Simulation summary

With MACE-MPA-0 (machine-learned potential), we obtain for Ag2In2Te3Se (space group Fmm2) an average volume per atom of 33.5 Å3/atom.
With GGA-PBE, we obtain for InBP2 (space group R3m) an average volume per atom of 18.5 Å3/atom.
With GGA-PBEsol, we obtain for a neutral N vacancy (site 2 of 6) in ScGa2Al3N6 (space group Cm) (36-atom cell) an average outward displacement of the defect's nearest neighbors of -0.030 Å and a largest displacement magnitude among host-lattice atoms of 0.150 Å.
With r²SCAN, we obtain for the potassium magnesium nickel fluoride K4Mg3NiF12 (space group Im-3m) a maximum spin magnetic moment on a single atom of 1.768 μB and a KNiF3–KMgF3 mixing energy (Pm-3m endmembers as reference) of -2.769 meV per atom.
With r²SCAN, we obtain for La substituting for Y (10-fold site) in Y4As2S3 (space group P-6m2) (1 in 12) (remark: doubtful: it includes the strain energy of another functional's geometry) a ΔE_sub of -0.06 eV.
Calculations on a neutral vacant sulfur site (site 3 of 3) in Sn2S3Te (space group P3m1) (supercell size: 24 atoms, reference: pure elements) with PBE+D3(BJ) yield an E_form of 0.88 eV.
With LDA, we obtain for a two-dimensional crystal of Sb2Te3 (space group Pnma) (number of layers: 2) an electron affinity (EA) of 4.35 eV.
With PBE+D3(BJ), we obtain for a two-dimensional crystal of PbSiCS (space group R3m) (1L) a CBM effective mass of 0.24 m₀.
With r2SCAN+rVV10, we obtain for a two-dimensional crystal of 1T'-MoTe2 (1L) an electron work function of 4.70 eV. In experiments on MoTe2 (1T' (monoclinic), P21/m), the work function is 4.5 eV (film, UPS).
Calculations on the chromium manganese telluride CrMnTe2 (space group P4/mmm) with PET-OMat-S (machine-learned potential) yield an elastic stiffness c44 of 19.00 GPa, a ν_VRH of 0.278, a longitudinal sound speed in the polycrystalline material of 3.703 km s⁻¹, a polycrystalline shear wave velocity of 2.055 km s⁻¹ and a Debye temperature (elastic) of 237.5 K.
With GGA-PBEsol, we obtain for the yttrium titanium cadmium silicide Y3Ti5CdSi6 (space group P31m) an average volume per atom of 20.5 Å3/atom.
Calculations on P substituting for O (next to 3 Ni) in Ni3Zn2O8 (space group P63mc) (1 in 16) with LAK (remark: doubtful: the moment doesn't fit the electron count, so bands are partly filled on this k-mesh) yield a total magnetization of the cell of 6.209 μB and a maximum spin magnetic moment on a single atom of 0.890 μB.
Calculations on the (110) surface plane of TiRhCoAl intermetallic (space group P4mm) (8.5 Å thick) with GGA-PBEsol yield a surface energy γ of 1.86 J m-2.
Calculations on bismuth on the silicon site in wurtzite-derived ZnSiN2 (on 1 of 8 sublattice sites) with GGA-PBE yield a total magnetization of the cell of 0.969 μB and a maximum spin magnetic moment on a single atom of 0.176 μB.
With r²SCAN, we obtain for thortveitite-type Cu2P2O7(110) surface (15.6 Å thick) an ionization energy of 6.73 eV.
With HSE06@PBE, we obtain for chalcopyrite MgSiN2(110) surface (8.2 Å thick) a calculated E_g^dir of 3.903 eV. When MgSiN2 (Pna21) is measured, the smallest direct gap is 6.35 eV (film, optical transmittance).
Calculations on the (010) surface of InGa5As6 (space group Cm) (12.2 Å film) with LDA yield an ionization energy of 4.95 eV.
Calculations on a neutral lithium-on-silver antisite (8-fold site) in lithium silver oxide LiAg3O2 (space group Ibam) (supercell size: 24 atoms, reference: pure elements) with WC (remark: doubtful: it includes the strain energy of another functional's geometry) yield an E_form of -2.07 eV.
Calculations on the (11-20) surface of SnGeTe2 (space group R3m) (10.7 Å film) with GGA-PBEsol yield a surface energy γ of 0.37 J m-2.
Calculations on the (11-20) surface of ZrVC2 (space group R-3m) (6.2 Å film) with LDA yield a N(E) within ~0.2 eV of E_F of 0.437 states/eV per atom.
Calculations on the scandium aluminum indium nitride Sc6AlInN8 (space group P2/m) with GGA-PBE (remark: doubtful) yield a CBM effective mass of 0.39 m₀.
With SevenNet-0 (machine-learned potential), we obtain for a neutral oxygen interstitial in scandium gallium nitride ScGaN2 (space group Cm) ((11-20) biaxial strain ε = +1%, 32-atom cell, relative to the pure elements) an E_form of -0.30 eV.
With WC, we obtain for D022 VNi3 a N(E) within ~0.2 eV of E_F of 0.694 states/eV per atom and an average v_F of 2.634 10⁵ m/s.
Calculations on a two-dimensional crystal of tin copper oxide SnCuO2 (space group P4mm) (1L) with PBE+U (remark: doubtful) yield a N(E) within ~0.2 eV of E_F of 0.230 states/eV per atom.
Calculations on a neutral vacant aluminum site (next to 3 As and 1 P) in Al3PAs2 (space group P3m1) (supercell size: 24 atoms, reference: pure elements) with r2SCAN+D3(BJ) (remark: doubtful: it includes the strain energy of another functional's geometry) yield an E_form of 4.65 eV.
Calculations on the (101) surface plane of sodium magnesium arsenide NaMgAs (space group P4/nmm) (11.2 Å thick) with rev-vdW-DF2 yield an electron affinity (EA) of 4.55 eV.
With GGA-PBE, we obtain for CsRb2Sn3Br9 (space group P-3m1) a density of 3.757 g cm⁻³, an average nearest-neighbor distance of 3.139 Å, an a of 8.304 Å, a unit-cell parameter c of 10.21 Å, an average distance from Cs to its 12 nearest neighbors of 4.180 Å and an average distance from Rb to its 12 nearest neighbors of 4.152 Å.
With GGA-PBE, we obtain for t-HfO2(100) surface (5.4 Å thick) a surface energy γ of 1.70 J m-2.
Calculations on a neutral vacant gallium site (site 3 of 5) in gallium aluminum arsenide Ga5Al3As8 (space group P3m1) (supercell size: 48 atoms, reference: pure elements) with r²SCAN (remark: doubtful: it includes the strain energy of another functional's geometry) yield an E_form of 4.18 eV.
Calculations on the cesium rubidium zinc bromide CsRbZn2Br6 (space group P-6m2) with GGA-PBE (remark: doubtful) yield a harmonic mean of the directional hole effective masses of 1.230 m₀.
With LDA, we obtain for ZnGeN2(010) surface (space group P21/c) (15.9 Å thick) an electron affinity (EA) of 4.55 eV.
Calculations on HfZrCN (space group P21/m) with GGA-PBE (remark: doubtful: it includes the strain energy of another functional's geometry) yield a heat of formation of -1.50 eV per atom.